{"compound": "Cs2SnTeO6", "space_group": "No. 146", "method": "r2SCAN", "remark": "without LO-TO splitting", "highest zone-center phonon [cm⁻¹]": 668}
{"compound": "PbSnSSe", "space_group": "No. 160", "system": "under uniaxial strain of +1.6% in the [1-100] direction, other dimensions fixed", "method": "CHGNet 0.3.0 (machine-learned potential)", "energy relative to the unstrained cell [meV/atom]": 0.950, "uniaxial stress, positive in tension [GPa]": 0.639}
{"compound": "YCuIn5 intermetallic", "space_group": "No. 123", "method": "HSEsol", "calculated band gap [eV]": 0.0}
{"compound": "Be", "space_group": "No. 194", "measured": "bulk modulus = 115 GPa (hcp)", "method": "PET-OMAD-S (machine-learned potential)", "bulk modulus [GPa]": 119}
{"compound": "Ga3AlSb3As", "space_group": "Pm", "method": "PET-OMat-S (machine-learned potential)", "bulk modulus [GPa]": 47}
{"compound": "paraelectric BaAl2O4", "system": "shear strain of +1.8% between the [1-100] and [0001] directions", "method": "r2SCAN", "static dielectric constant": 12}
{"compound": "MnFeCoSn intermetallic", "space_group": "No. 47", "measured": "MnFeCoSn (alloy, F-43m): saturation moment per atom = 1.01 μB (SQUID magnetometry)", "method": "PBEsol+SOC", "magnetic moment [μB per atom]": 1.5}
{"compound": "Ir2CuAl intermetallic", "space_group": "No. 99", "method": "r2SCAN", "volume [Å³ per atom]": 13}
{"compound": "Mg4Se3O", "space_group": "Pm-3m", "method": "LDA", "volume [Å³ per atom]": 17}
{"compound": "Ta3WCo2", "space_group": "Fmm2", "system": "-0.75% biaxial strain in the (001) plane", "method": "EAM (force field)", "lowest optical phonon at the zone centre (negative if imaginary) [cm⁻¹]": 83.56}
{"compound": "CaLu2S3", "space_group": "P-3m1", "method": "LDA", "density of states within about 0.2 eV of the Fermi level [states/eV per atom]": 0.305}
{"compound": "MnPtBr6 (manganese platinum bromide)", "space_group": "No. 148", "method": "PET-OMat-S (machine-learned potential)", "remark": "not the ground state", "elastic constant C44 [GPa]": 18.05, "Poisson's ratio (Hill average)": 0.272, "longitudinal speed of sound in a polycrystal [km/s]": 2.952, "transverse speed of sound in a polycrystal [km/s]": 1.651, "elastic Debye temperature [K]": 181.4}
{"compound": "Ba2MgO3", "space_group": "P-3m1", "method": "r2SCAN", "formation energy [eV per atom]": -2.6}
{"compound": "In4SnO8 (indium tin oxide)", "space_group": "No. 12", "method": "PBEsol", "remark": "doubtful", "mean electronic relative permittivity": 4.631, "long-wavelength refractive index (mean over directions)": 2.152}
{"compound": "NaLiSn2F6 (sodium lithium tin fluoride)", "space_group": "No. 146", "method": "LDA", "calculated smallest direct gap [eV]": 3.690}
{"compound": "LuTaGe4 (lutetium tantalum germanide)", "space_group": "No. 38", "method": "PET-OMAD-S (machine-learned potential)", "remark": "without LO-TO splitting", "highest zone-center phonon [cm⁻¹]": 236}